Compound & Space group & Functional & Remark & Volume per atom [Å³ per atom] & lab value \\
\hline
ScAsO$_3$ & R3m, No. 160 & MACE-MPA-0+D3(BJ) (machine-learned potential) & - & 14.7 & - \\
AcZn$_2$VN$_4$ & I$\bar{4}$2m, No. 121 & HSE06 hybrid DFT & - & 13.2 & - \\
Pr$_2$Fe$_2$O$_3$Se$_2$ & I4/mmm, No. 139 & SevenNet-0 (machine-learned potential) & - & 17.8 & - \\
ErTiSi & P4/nmm & PET-OMat-S (machine-learned potential) & - & 20.1 & - \\
Ta$_2$AlC & Cmcm, No. 63 & r2SCAN meta-GGA & - & 14.3 & - \\
NiFe & P4/nmm, No. 129 & DFT (PBEsol) & - & 10.8 & NiFe (P4/mmm): volume 11.49 Å³/atom (diffraction) \\
Ag$_2$In$_2$STe$_3$ & C2, No. 5 & TM & doubtful: this method may have relaxed the cell to another structure than the given one & 29.8 & - \\
Sc$_6$Ru$_5$ & Immm, No. 71 & MACE-MPA-0 (machine-learned potential) & - & 17.9 & - \\